We ran rev-vdW-DF2 on Rb2TeCl6 (I4/m) and found that its theoretical band gap is 2.54 eV. When Rb2TeCl6 (Fm-3m) is measured, the optical gap is 2.38 eV (300 K, diffuse reflectance).
We ran r2SCAN+D3(BJ) on Ti3VSi4 (Pmmm, #47) and found that its theoretical band gap is 0.00 eV.
We ran HSE06 on MoAgNi2 (Pmm2, #25) (on the lattice of MoRuNi2) and found that its theoretical band gap is 0.00 eV.
When AlIn3NP3 (Cm) (+1.2% shear strain between [100] and [010]) is calculated with HSE06, the theoretical band gap is 0.49 eV.
When Cs2LiSbBr6 (Fm-3m, #225) is calculated with GW (G₀W₀@r2SCAN), the theoretical band gap is 3.96 eV.
We ran LDA (VWN) on MgAgSn (F-43m, #216) and found that its theoretical band gap is 0.00 eV.
We ran PBEsol+SOC on Mo3S5Se (P3m1, #156) and found that its theoretical band gap is 0.62 eV.
We ran r2SCAN on ZnHfO3 (Amm2, #38) and found that its theoretical band gap is 2.92 eV.